DFT results

triclinic AuCuAg2F6 in P-1 was studied in DFT (r2SCAN) (remark: without LO-TO splitting), where its highest phonon wavenumber at q = 0 (without LO–TO splitting) equals 490 1/cm.
Within r2SCAN+U, triclinic W2CoLi2O8 in P-1 (remark: without LO-TO splitting) is found to have a highest phonon wavenumber at q = 0 (without LO–TO splitting) of 909 1/cm. Measurements on it find a highest zone-centre phonon of 910 cm⁻¹ (powder, infrared absorption).
Within DFT (r2SCAN), tetragonal In8CoHo2 in P4/mmm (remark: without LO-TO splitting) is found to have a highest phonon wavenumber at q = 0 (without LO–TO splitting) of 196 1/cm.
rhombohedral Zn2GeO4 in R-3 was studied in DFT (r2SCAN) (remark: without LO-TO splitting), where its highest phonon wavenumber at q = 0 (without LO–TO splitting) equals 798 1/cm. Measurements on it find a highest zone-centre phonon of 802 cm⁻¹ (micro-Raman).
Within DFT (r2SCAN), Cu3TaTe2S2 in Cmm2 (remark: without LO-TO splitting) is found to have a highest phonon wavenumber at q = 0 (without LO–TO splitting) of 409 1/cm.
tetragonal Cr4AlPdS8 in I-4m2 was studied in DFT (r2SCAN) (remark: without LO-TO splitting), where its highest phonon wavenumber at q = 0 (without LO–TO splitting) equals 417 1/cm.
triclinic Ho2(C2O4)(HPO3)2·4H2O in P-1 was studied in DFT (r2SCAN) (remark: without LO-TO splitting), where its highest phonon wavenumber at q = 0 (without LO–TO splitting) equals 3687 1/cm.
Within DFT (r2SCAN), double perovskite TiMgLa2O6 (remark: without LO-TO splitting) is found to have a highest phonon wavenumber at q = 0 (without LO–TO splitting) of 711 1/cm. As measured, it has a highest zone-centre phonon of 722.2 cm⁻¹ (powder, Raman).